{"formula": "ordered MgSe0.5S0.5", "sg": "R-3m", "xc": "r2SCAN", "V/N [Å³/atom]": 19}
{"formula": "Cu15O8", "sg": "R-3m", "xc": "r2SCAN", "V/N [Å³/atom]": 13}
{"formula": "Zn2NiAl4Ge4S12", "sg": "I-42m", "xc": "r2SCAN+rVV10", "V/N [Å³/atom]": 23}
{"formula": "CuZnAl2GeSi2BN8", "sg": "Pc", "xc": "HSE06", "V/N [Å³/atom]": 10}
{"formula": "Cu11Mg4Sn4SbTe20", "sg": "I-42m", "xc": "r2SCAN+rVV10", "V/N [Å³/atom]": 29}
{"formula": "ordered Ni4Ga0.5Al0.5", "sg": "Amm2", "xc": "r2SCAN", "V/N [Å³/atom]": 11}
{"formula": "MgAu2HfO4", "sg": "Pbcm", "xc": "r2SCAN", "V/N [Å³/atom]": 14}
{"formula": "IrCu", "sg": "R-3m", "xc": "r2SCAN", "V/N [Å³/atom]": 13}
{"formula": "Mn2Ir3Ge2", "sg": "Immm", "xc": "r2SCAN", "V/N [Å³/atom]": 14}
{"formula": "Mg5RhPd5Bi", "sg": "Pmmm", "xc": "r2SCAN", "V/N [Å³/atom]": 16}
{"formula": "NpB6O12", "sg": "R-3", "xc": "r2SCAN", "V/N [Å³/atom]": 11}
{"formula": "CsNa2CuAg2Sb2", "sg": "C2/m", "xc": "r2SCAN+rVV10", "V/N [Å³/atom]": 29}
{"formula": "Cs20BiAs3S16F8", "sg": "Cm", "xc": "HSEsol", "V/N [Å³/atom]": 35}
{"formula": "W3PoTe12O48", "sg": "P-1", "xc": "r2SCANh", "V/N [Å³/atom]": 12}
{"formula": "Ba2SnO4", "sg": "P4/mmm", "xc": "r2SCAN", "V/N [Å³/atom]": 16, "measured": "Ba2SnO4 (I4/mmm): volume 16.17 Å³/atom (diffraction)"}
{"formula": "Li2Ba2(O2)3", "sg": "P-1", "xc": "r2SCAN", "V/N [Å³/atom]": 14}
{"formula": "NaNbS2", "sg": "P63/mmc", "xc": "r2SCAN", "V/N [Å³/atom]": 18, "measured": "volume 17.81 Å³/atom (diffraction)"}
{"formula": "ScCu4P2", "sg": "P42/mnm", "xc": "LDA", "V/N [Å³/atom]": 13}
{"formula": "Sc2TaW5Re", "sg": "I4mm", "xc": "r2SCAN", "V/N [Å³/atom]": 18}
{"formula": "NaSr2AsO4", "sg": "Pmn21", "xc": "HSE06", "V/N [Å³/atom]": 16}
{"formula": "KAg2SbO4", "sg": "P4122", "xc": "r2SCAN", "V/N [Å³/atom]": 15}
{"formula": "double perovskite Ba2CoWO6", "xc": "r2SCAN+U", "V/N [Å³/atom]": 13, "measured": "volume 13.33 Å³/atom (diffraction)"}
{"formula": "Na3Ba4O2", "sg": "P42/mnm", "xc": "r2SCAN", "V/N [Å³/atom]": 42}
{"formula": "LaMoSbO6", "sg": "Pnna", "xc": "r2SCAN", "V/N [Å³/atom]": 15}